DFT results

crystal, space group, system, functional, remark, electron affinity [eV], observed
thortveitite (Sc2Si2O7), C2/m, "(110)-oriented surface, 15.1 Å thick film", AM05, -, 2.86, -
GeSi2N4(010) surface, P21/m, 4.4 Å thick film, HSE, -, 4.92, -
H4NF, P63mc, "(10-10) surface, 11.3 Å film", PW91, -, 1.19, -
LiMgN, P42/mmc, "(101) surface, 11.5 Å film", r²SCAN+rVV10, -, 1.81, -
GeSi3C3Sn, P3m1, "(11-20) surface, 8.3 Å film", revPBE, -, 4.06, -
InGaTe5(100) surface, I-4, 4.0 Å thick film, GGA-PBE, -, 4.34, -
rock-salt NaCl, Fm-3m, "(110) surface, 4.0 Å film", PBE+D4, -, 2.09, NaCl (Fm-3m): electron affinity = 0.8 eV (published photoelectric threshold minus luminescence-excitation gap)
ordered W0.5Mo0.5SSe, Cm, "freestanding sheet, 1L", optB88-vdW, doubtful, 3.65, -